{"compound": "hexagonal lithium iodate", "system": "at 10 GPa", "method": "PET-MAD-S 1.6+D3(BJ) (machine-learned potential)", "atomic volume [Å^3/atom]": 10.8, "measured": "LiIO3 (P63) at ambient pressure: volume = 13.44 Å³/atom (diffraction)"}